First-principles data

Within r²SCAN, rhombohedral Mg2Sn5S5Se2 (R3m) (on the lattice of Mg2Pb5S5Se2) is found to have a near-Fermi-level density of states (DOS, window half-width ≈ 0.4 eV) of 0.045 states/eV per atom.
Within r²SCAN, tetragonal YPt2Ge2 (P4/nmm) (at 9 GPa) (remark: without LO-TO splitting) is found to have a highest Γ-point phonon frequency of 287 cm-1.
Within vdW-DF2, ilmenite NiTiO3 (+1% uniaxial strain along [0001]) is found to have a calculated VBM–CBM gap of 1.06 eV.
Within RPA@r2SCAN, Ti5C4 (I4/m) (remark: doubtful: it includes the strain energy of another functional's geometry) is found to have a formation energy from the elements of -0.87 eV/atom.
Within r2SCAN-L, orthorhombic ordered Hf2Te0.5S0.5 (Pmma) (remark: doubtful: it includes the strain energy of another functional's geometry) is found to have an energy measured from that of the P-6m2 ordering with an unlike-pair fraction of 0% of 44.63 meV/atom.
Ag4SnSiS6 (Cm) was studied in HSE06, where its cell volume per atom equals 23.0 Å³ per atom.
Within r²SCAN, orthorhombic CuC2N3 (Pnma) (remark: doubtful) is found to have a directionally averaged hole effective mass (harmonic mean) of 2.497 m₀.
Hf2Zr2N3 (R3m) was studied in PET-MAD-S 1.6 (machine-learned potential), where its minimum optical phonon frequency ω_min at the Γ point (imaginary modes negative) equals 54.64 cm-1.
Within HSE06, Be2PbS3 (P-3m1) (remark: doubtful: it includes the strain energy of another functional's geometry) is found to have a formation energy from the elements of -0.41 eV/atom.
rhombohedral Sb2Te3 (R-3c) (+1% uniaxial strain along [1-100]) was studied in TM, where its calculated VBM–CBM gap equals 0.00 eV. Experiment gives unstrained Sb2Te3 (R-3m) a band gap of 0.3 eV (300 K).
monoclinic CaTiF5 (C2/c) was studied in SevenNet-0 (machine-learned potential), where its cell volume per atom equals 15.4 Å³ per atom. Experimentally, it has a volume of 14.94 Å³/atom (293 K, diffraction).
tetragonal Ba5Sb2OTe (P4/mmm) was studied in HSE06, where its calculated E_g (direct) equals 1.107 eV, its shear modulus (VRH average) equals 19.96 GPa, its Young's modulus E in the Hill approximation equals 50.18 GPa, its C11 equals 67.94 GPa, its C12 equals 20.31 GPa and its C13 equals 18.52 GPa.
tetragonal HfZr2Cu (P4/mmm) was studied in HSE06, where its near-Fermi-level density of states (DOS, window half-width ≈ 0.2 eV) equals 0.521 states/eV per atom.
rhombohedral SrZnSi2O6 (R-3) (on the lattice of SrZnC2O6) was studied in SOGGA, where its directionally averaged hole effective mass (harmonic mean) equals 1.831 m₀.
rhombohedral ordered Sr0.25Ca0.75HfSb2 (R-3m) (at 2 GPa) was studied in vdW-DF, where its near-Fermi-level density of states (DOS, window half-width ≈ 0.4 eV) equals 0.232 states/eV per atom.
B2 W0.5Mo0.5 (+2% biaxial strain in the (001) plane) was studied in GGA-PBEsol, where its cell volume per atom equals 15.9 Å³ per atom.